Computed values

| Compound | Space group | measured | Theory | Result |
|---|---|---|---|---|
| monoclinic LiTlHPO₃ | No. 5 | - | HSE | theoretical least direct gap 5.28 eV |
| RbAu(IO3)4 | P1 | RbAu(IO3)4 (C2): band gap = 2.5 eV | r²SCAN | theoretical least direct gap 2.56 eV |
| tetragonal CuI₅Br₄ | No. 82 | - | r2SCAN+rVV10 | theoretical least direct gap 0.46 eV |
| HfSeS | P3m1 | - | r2SCAN+rVV10 | theoretical least direct gap 1.91 eV |
| Al2CO | Pmc21 | - | r²SCAN | theoretical least direct gap 3.02 eV |
| tetragonal CsBrF | No. 139 | - | r2SCAN+rVV10 | theoretical least direct gap 2.94 eV |
| triclinic CdAlCl₄ (cadmium aluminum chloride) | No. 2 | - | HSE06+D3 | theoretical least direct gap 4.11 eV; density 2.91 g/cm³; energy above competing phases 27 meV/atom |
| GeS2 | I-42d | - | HSE | theoretical least direct gap 3.85 eV |
| orthorhombic RaS (radium sulfide) | No. 63 | - | HSE | theoretical least direct gap 3.21 eV |
| monoclinic Rb₂U₂O₇ (rubidium uranium oxide) | No. 14 | - | HSE | theoretical least direct gap 3.64 eV; theoretical band gap with spin-orbit coupling 3.14 eV |
| tetragonal KMgP (potassium magnesium phosphide) | No. 129 | - | r2SCAN+rVV10 | theoretical least direct gap 2.37 eV |
| triclinic SbAsI₄Br₂ | No. 1 | - | HSE | theoretical least direct gap 2.87 eV |
| rhombohedral Zn₃SiO₅ | No. 160 | - | HSE | theoretical least direct gap 4.52 eV; density 3.84 g/cm³ |
| cubic Cs₂KInCl₆ (cesium potassium indium chloride) | No. 225 | - | HSE | theoretical least direct gap 5.18 eV |
| cubic TlI | - | TlI (Cmcm): band gap = 2.8 eV | HSE | theoretical least direct gap 2.57 eV |
| spinel CdSc₂Se₄ | - | - | HSE | theoretical least direct gap 1.37 eV |
| tetragonal ScMoCrGa intermetallic | No. 131 | - | HSE | theoretical least direct gap 0.79 eV |
| tetragonal Li₂SrHfF₈ (lithium strontium hafnium fluoride) | No. 82 | - | r²SCAN | theoretical least direct gap 7.86 eV |
| tetragonal SrCuSeF | No. 129 | SrCuSeF (P4/nmm): optical gap = 2.8 eV (at an unstated temperature, by optical transmission, on a film) | HSE | theoretical least direct gap 2.49 eV |
| orthorhombic GaSbO₄ | No. 65 | GaSbO4 (tetragonal, P42/mnm): density = 6.57 g/cm³ | HSE | theoretical least direct gap 3.16 eV; density 6.58 g/cm³; energy above competing phases -99 meV/atom |
| β-Mg₂Si | - | smallest direct gap = 2.27 eV (antifluorite, E0 transition at k = 0, tentative assignment, electroreflectance), density = 1.94 g/cm³ (cubic, 298 K) | HSE | theoretical least direct gap 2.54 eV; density 2.00 g/cm³ |
| orthorhombic YScS₃ (yttrium scandium sulfide) | No. 62 | - | HSE | theoretical least direct gap 2.95 eV |
| tetragonal Mg₆SbAsN₂ | No. 123 | - | HSE | theoretical least direct gap 1.82 eV; theoretical band gap with spin-orbit coupling 1.59 eV; density 3.94 g/cm³; energy above competing phases 4 meV/atom |
| Na2HfH6 | P-62m | - | HSE | theoretical least direct gap 5.10 eV |
| rhombohedral Zn₂ScGaO₅ (zinc scandium gallium oxide) | No. 160 | - | HSE | theoretical least direct gap 3.86 eV; density 5.25 g/cm³; energy above competing phases 28 meV/atom |
| Te2SO7 | Pmn21 | - | HSE | theoretical least direct gap 5.01 eV |
| rhombohedral TlLuTe₂ (thallium lutetium telluride) | No. 166 | - | HSE | theoretical least direct gap 2.06 eV |
| rhombohedral Ca₂O(OH)₂ | No. 166 | - | HSE | theoretical least direct gap 5.89 eV |
| LiIn2Te3I | Cm | - | HSE | theoretical least direct gap 1.90 eV |
| BaMnZnP2 | I-4m2 | - | r2SCANh | theoretical least direct gap 1.47 eV; density 4.91 g/cm³ |
| delafossite CuCoO₂ | - | - | HSE | theoretical least direct gap 3.25 eV |
| AcCd3N3 | P63/mmc | - | HSE | theoretical least direct gap 0.14 eV; density 8.36 g/cm³ |